Computed values

Zr₄TiIn₃ (space group I4/mmm), (100)-oriented surface, 6.5 Å thick layer
functional: hybrid DFT (HSE06)
density of states within about 0.2 eV of the Fermi level: 0.897 states/eV per atom

epsilon-Cu₃Sn (space group Pmmn)
functional: PET-OMAD-S (machine-learned potential)
volume: 14 Å³ per atom
measured: volume 14.05 Å³/atom (diffraction)

Mo₉Pt₂Ag (space group P2/m), W_Mo center (site 2 of 4), sublattice concentration 1/18
functional: DFT (r2SCAN)
density of states within about 0.4 eV of the Fermi level: 0.742 states/eV per atom

Pb₅ZnS₅Te (space group P1), neutral Hᵢ center, relative to the pure elements, supercell of 24 atoms
functional: PET-MAD-S 1.6 (machine-learned potential)
formation energy: 0.8 eV

Cu₂Al₅ (space group R-3m), neutral Al_Cu center, 49 atoms/cell
functional: hybrid DFT (HSE06)
density of states within about 0.4 eV of the Fermi level: 0.289 states/eV per atom

ZrSb (space group Cmcm)
functional: DFT (r2SCAN)
density of states within about 0.4 eV of the Fermi level: 0.576 states/eV per atom

Pt₂Au₁₃ (space group P-1), neutral Ptᵢ center, 30 atoms/cell
functional: DFT (r2SCAN)
largest shift of a host atom: 1.126 Å

cesium hexachloroosmate(IV) (Cs₂OsCl₆) (space group Fm-3m), (111)-oriented surface, 11.7 Å thick layer
functional: DFT (LDA)
density of states within about 0.2 eV of the Fermi level: 0.771 states/eV per atom
spin polarisation near the Fermi level: -99.85 %
largest spin moment on one atom: 1.291 μB